Calculated properties

SeO2 (No. 4)
functional: SevenNet-l3i5+D3(BJ) (machine-learned potential)
remark: doubtful: it relaxed to a cell whose proportions differ from the given one's by over 8%
formation energy: -0.7 eV per atom
experiment: SeO2 (P42/mbc): formation enthalpy = -230 kJ/mol (298 K)

CaMgAg3AuIn2 (No. 160), ordered R3m structure with 17% unlike-atom pairs
functional: DFT (LDA)
remark: doubtful: it includes the strain energy of another functional's geometry
energy relative to the Cm order: -3.302 meV/atom

antiperovskite Sc3InN, (111)-plane biaxial strain: +2.4%, cell clamped out of plane
functional: vdW-DF-cx
density of states within about 0.2 eV of the Fermi level: 0.514 states/eV per atom

RbIrAsO6 (No. 149)
functional: hybrid DFT (HSE06)
net magnetic moment: 0.3 μB per atom

Ag6Au2In (No. 71)
functional: DFT (LDA)
remark: doubtful: it includes the strain energy of another functional's geometry
formation energy: 0.0 eV per atom

Hf9Ni11 (No. 87), under an applied pressure of 6 GPa
functional: hybrid DFT (HSE06)
calculated band gap: 0.0 eV

ZrNbSiGe (No. 47)
functional: DFT (r2SCAN)
volume: 17 Å³ per atom

Ir2Sn2SeS (No. 7), (010)-plane biaxial strain: +2.4%, cell clamped out of plane
functional: DFT (r2SCAN)
calculated smallest direct gap: 0.854 eV

CrN2 (P-6m2)
functional: RPA@r2SCAN
formation energy: -0.2 eV per atom

Os2Fe4GaSn (Amm2), -2.4% biaxial strain in the (010) plane
functional: rVV10
net magnetic moment: 1.1 μB per atom

RhCo3Al4 (P4/mmm), +2.25% uniaxial strain along [001]
functional: DFT (r2SCAN)
density of states within about 0.2 eV of the Fermi level: 0.470 states/eV per atom
energy relative to the unstrained cell: 4.719 meV/atom
uniaxial stress, positive in tension: 5.451 GPa

YIrAl (No. 189), at the lattice parameters of UIrAl
functional: DFT (r2SCAN)
density of states within about 0.2 eV of the Fermi level: 0.739 states/eV per atom

Ag3TlHfS4 (No. 215)
functional: BEEF-vdW
volume: 29 Å³ per atom

CBr3F (No. 62)
functional: rVV10
remark: doubtful
hole mass (harmonic mean over directions): 2.864 m_e

Hg2Mg6S7Se (No. 156), at the lattice parameters of Hg2Cd6S7Se
functional: DFT (r2SCAN)
mean distance to the nearest neighbour: 2.545 Å
mean distance from the Mg site to its 4 nearest neighbours: 2.548 Å

GaAl5P5N (No. 156)
functional: DFT (r2SCAN)
formation energy: -0.6 eV per atom

Co4Pd3Ni3 (P3m1), +1% uniaxial strain along [11-20]
functional: DFT (PBEsol)
mean transverse strain: -0.303 %

In2Al2STe3 (No. 156), +2% isotropic strain within the (0001) plane
functional: r2SCAN+D3(BJ)
hole mass (harmonic mean over directions): 0.258 m_e
energy relative to the unstrained cell: 6.289 meV/atom
mean in-plane stress, positive in tension: 1.583 GPa

Ca3TaO6 (C2/m), +1.5% biaxial strain in the (100) plane
functional: DFT (r2SCAN)
density of states within about 0.2 eV of the Fermi level: 0.936 states/eV per atom
energy relative to the unstrained cell: 3.729 meV/atom
mean in-plane stress, positive in tension: 3.030 GPa

TaAs2 (No. 12), +2% isotropic strain within the (001) plane
functional: hybrid DFT (HSE06)
calculated band gap: 0.0 eV

Y5Ge3 (No. 193), under an applied pressure of 6 GPa
functional: DFT (LDA)
calculated band gap: 0.0 eV
experiment: Y5Ge3 (P63/mcm) at ambient pressure: band gap = 0 eV (metallic, no gap)

LiAgScAlSe4 (Ama2)
functional: hybrid DFT (HSE06)
energy relative to the I-4 order: 77.97 meV/atom

WCo2 (No. 227)
functional: PBEsol+SOC
net magnetic moment: 0.3 μB per atom

Cd5S3Te2 (Imm2), +1.5% biaxial strain in the (010) plane
functional: DFT (PBEsol)
mean in-plane stress, positive in tension: 1.176 GPa

rock-salt ZnPo
functional: GAM
bulk modulus: 30 GPa

AgCu2In5 (No. 8)
functional: DFT (LDA)
remark: doubtful: the k-mesh, or the interpolation on it, may be too coarse
density of states within about 0.2 eV of the Fermi level: 0.339 states/eV per atom

In3Al3P5Sb (No. 156)
functional: PET-MAD-S 1.6 (machine-learned potential)
volume: 24 Å³ per atom

Cu2MoCl6 (No. 148), +0.75% isotropic strain within the (0001) plane
functional: r2SCAN+D3(BJ)
strain normal to the (0001) plane: -0.266 %

ZrTaMo4 (No. 65), +3.6% shear deformation between [010] and [001]
functional: DFT (r2SCAN)
density of states within about 0.2 eV of the Fermi level: 0.521 states/eV per atom
energy relative to the unstrained cell: 5.703 meV/atom
shear stress: 2.970 GPa

CrVO4 (No. 12), at the lattice parameters of NiVO4
functional: GW (G0W0@r2SCAN)
calculated band gap: 1.5 eV
experiment: CrVO4 (Cmcm): optical gap = 2.62 eV (from a Tauc plot for direct transitions, at room temperature, by optical absorption, on a pressed polycrystalline pellet)

SnGe2SSe2 (No. 44)
functional: hybrid DFT (HSE06)
calculated band gap: 0.2 eV

n-butane (C4H10), under an applied pressure of 3 GPa
functional: mTASK
mean electron effective mass: 1.14 electron masses